Computed values

compound  symmetry  case  expt.  theory  remark  result
Ir2Ru6Pr3CsSi6Sb2  P-4m2, tetragonal  -  -  r²SCAN  -  density 8.08 g/cc; E_hull (compound itself excluded from the hull) 50 meV/atom; N(E_F) 0.40 per eV per atom
Zr2HfO6  P42/nmc, tetragonal  -  -  r²SCAN  -  magnetic moment per atom 0.00 μB/atom
ScHf3C4  P21/m  -  -  r²SCAN  -  mean atomic volume 12.9 A^3/atom
rock-salt titanium carbide  -  -  density 4.91 g/cm³ (cubic fcc), cohesive energy 1370 kJ/mol, or 7.1 eV per atom (B1)  r²SCAN  -  density 4.91 g/cc; E_hull (compound itself excluded from the hull) -48 meV/atom; cohesive energy 7.13 eV per atom; N(E_F) 0.12 per eV per atom
Be2ZnCdTe4  I-4, tetragonal  -  -  G0W0 with spin-orbit coupling  -  calculated energy band gap 2.92 eV
BiO2 (bismuth dioxide)  C2/c, monoclinic  -  -  HSE06  with spin-orbit coupling  E_hull (compound itself excluded from the hull) 51 meV/atom
ZnNiLa(210) surface  Pnma, orthorhombic  NM calculation  -  r²SCAN  -  work function Φ 3.07 eV
Rh4Ge3Sb6Se3  R-3, rhombohedral  -  -  r2SCAN+rVV10  -  magnetic moment per atom 0.00 μB/atom
cubic platinum dibismuthide  -  -  volume 25.08 Å³/atom (diffraction)  r²SCAN  -  mean atomic volume 25.9 A^3/atom
Nb2TaN3  P-6m2, hexagonal  temperature: 300, doping: 20  -  r2SCAN with spin-orbit coupling  -  n-type conductivity mass at 300 K and a doping level of 10²⁰ cm⁻³ 0.55 mₑ; hole m*_cond at p = 10²⁰ cm⁻³ and 300 K 0.39 mₑ
Au4Ag(121) surface  I4/m, tetragonal  -  -  r²SCAN  -  E_surf 0.88 J/m2
Ba3CoC3N3  P63/m, hexagonal  -  -  G0W0 with spin-orbit coupling  -  calculated energy band gap 1.42 eV
AlSiAsO6  P42nm  -  -  r²SCAN  -  density 4.90 g/cc; E_hull (compound itself excluded from the hull) 62 meV/atom; cohesive energy 5.53 eV per atom
RuSn2SrBa3O10(010) surface  Cmmm, orthorhombic  -  -  r²SCAN  on (010), with the saddle 0.97 eV below the gas  ΔE‡_diss from H2O(g) (r²SCAN) 0.00 eV
Zr2LaSi  P42/n, tetragonal  -  -  r²SCAN  -  shear modulus G 34 GPa; E-modulus 89 GPa
Zn2Sn3Ta2O13  P-1  -  -  DD-r2SCANH with spin-orbit coupling  -  calculated energy band gap 4.95 eV
Be2MgN2  P-3m1, trigonal  -  -  HSE06 with spin-orbit coupling where it matters, at 300 K  -  electron density-of-states effective mass (HSE06) 2.13 mₑ
AlP  P4/nmm  -  AlP (F-43m): band gap 2.45 eV (300 K, indirect)  r2SCAN+rVV10  -  calculated energy band gap 0.96 eV
Al2TeO6  Pnma  (100) surface  -  r²SCAN  -  E_surf 1.30 J/m2
FeSi22O44(PO4)  P1  -  -  r²SCAN  -  calculated energy band gap 3.12 eV
ZrMgTb2O6  P21/c, monoclinic  -  -  r2SCANh  -  ion-clamped dielectric constant 3.95; lowest optical phonon frequency ω_opt(Γ) 79 cm^-1; ω_max(Γ) with LO–TO splitting 696 cm^-1
MoO2  I4/m  -  -  r²SCAN  -  equilibrium crystal shape (ECS) flatness 1; elongation of the equilibrium crystal habit 1.37; 5 nm particle formation energy -1.912 eV per atom
PdF4 (palladium tetrafluoride)  Fdd2, orthorhombic  -  volume 12.57 Å³/atom (diffraction)  r2SCAN+rVV10  -  mean atomic volume 12.0 A^3/atom
YPb2SbO6  R3, rhombohedral  -  -  G0W0 from r2SCAN (with r2SCAN's spin-orbit coupling added)  -  calculated minimum direct band gap (G0W0+SOC) 4.25 eV; lowest direct bandgap relative to the fundamental bandgap (one-shot GW with spin-orbit interaction) 0.00 eV
TiDy10Si9O34(111) surface  Cm, monoclinic  -  -  r²SCAN  -  E_surf 1.19 J/m2
Ta2Bi4O11  P-1, triclinic  -  -  HSE06  -  enthalpy of formation -1.93 eV per atom
Mg2GeTe4  I-4  -  -  HSE06  -  calculated smallest direct band-gap energy E_g,dir 1.72 eV; calculated E_gap with SO coupling 1.24 eV
TcBaO3  Pm-3m, cubic  -  -  r²SCAN  -  largest local moment 1.50 Bohr magnetons; magnetization 0.00 T; energy gain of the FM state over the most stable alternative spin configuration -413 meV per magnetic atom
CaB2O4  Pbcn  -  volume 10.98 Å³/atom (diffraction)  r²SCAN  -  mean atomic volume 11.0 A^3/atom
MgAc2SiN4  Pnma, orthorhombic  -  -  r2SCAN+rVV10  -  mean atomic volume 14.8 A^3/atom
TiSi2 (titanium disilicide)  I4/mmm, tetragonal  (105) slab  TiSi2 (Fddd): work function 3.95 eV  r²SCAN  -  work function Φ 4.04 eV
FeSi-type ruthenium monosilicide(100) surface  -  -  -  r²SCAN  on (100), next to Ru  ΔE‡_diss from CH4(g) (r²SCAN) 0.51 eV; r2SCAN E_act for CH4_ads dissociation 0.78 eV; r2SCAN transition-state energy for CH4 dissociation 0.51 eV; energy of dissociatively adsorbed CH4 with adjacent fragments, using the r²SCAN functional 0.41 eV